DFT results

Within LDA, SiPd in I-4m2 is found to have a D(E) averaged from about 0.2 eV below to about 0.2 eV above E_F of 0.513 states/eV per atom and a mean Fermi velocity ⟨v_F⟩ of 7.134 10⁵ m/s.
Ge3Sn in R3m was studied in GFN1-xTB (tight binding), where its average volume per atom equals 26.2 Å3/atom.
Within PBEsol, Nb6CdIn in Pm-3 is found to have a length of lattice vector a of 5.240 Å, a mass density of 9.055 g/cm3 and a mean nearest-neighbour distance of 2.687 Å.
Within LDA, AlFeLa2O6 in P4/mmm is found to have a magnetic moment of 0.13 Bohr magnetons per atom.
Within r2SCAN, Ta2Ti2ZrN5 in R3m is found to have an average volume per atom of 10.5 Å3/atom.
Within PBEsol, TiBaPCl in R3m (on the lattice of BaHfPCl) is found to have a mean nearest-neighbour distance of 2.724 Å and a mean Ti-site bond distance (CN = 6) of 2.682 Å.
anti-ThCr2Si2-type Er2BiO2 in I4/mmm (at 8 GPa) was studied in MACE-MPA-0 (machine-learned potential), where its average volume per atom equals 18.7 Å3/atom.
When PbTlI3 (Cmcm) at ambient pressure is measured, the band gap is 2.3 eV. PbTlI3 in Pm-3m (at 2 GPa) was studied in GW (G0W0@PBE), where its calculated minimum vertical band gap equals 1.712 eV.
In experiments on InAs (P63mc), the highest zone-centre phonon is 217.2 cm⁻¹ (nanostructure, 78 K, Raman scattering). Within PET-MAD-S 1.6+D3(BJ) (machine-learned potential), wurtzite InAs (remark: without LO-TO splitting) is found to have an ω_max(Γ) of 214 cm⁻¹.
Within PET-OMat-S (machine-learned potential), InLaN2 in P4/mmm (at 6 GPa) is found to have an average volume per atom of 15.6 Å3/atom.
In experiments on CoAl (Pm-3m), the Young's modulus is 300 GPa (B2, 250 K). B2 CoAl in Pm-3m was studied in EAM (force field), where its polycrystalline shear modulus in the Voigt-Reuss-Hill approximation equals 30.33 GPa, its Young's modulus E in the Hill approximation equals 84.49 GPa, its c11 equals 140.6 GPa, its c12 equals 126.8 GPa and its c44 equals 71.41 GPa.
SiGe in R-3m (+3% biaxial strain in the (10-10) plane) was studied in PBE, where its ε_zz (z normal to the (10-10) plane) equals -1.339 %.
Within PBEsol, YLaH6O6 in P-6 (-2.4% biaxial strain in the (0001) plane) is found to have a hole effective mass m_h* harmonically averaged over directions of 0.970 m₀, an energy relative to the unstrained structure of 3.968 meV/atom and an average in-plane stress (tensile positive) of -2.895 GPa.
Within PBE, C15 Co2Nb in Fd-3m (-1.5% biaxial strain in the (001) plane) is found to have a D(E) averaged from about 0.2 eV below to about 0.2 eV above E_F of 1.602 states/eV per atom, a largest atomic spin magnetic moment of 0.002 μ_B, an energy relative to the unstrained structure of 7.137 meV/atom and an average in-plane stress (tensile positive) of -5.872 GPa.
Within HSE06@PBE, NbLi2AsO6 in R3 (+1.5% uniaxial strain along [0001]) is found to have a calculated minimum vertical band gap of 4.832 eV.
Within PBE, AlGaIn2N4 in I-42m is found to have a ΔE relative to the I-4 configuration of 32.66 meV/atom.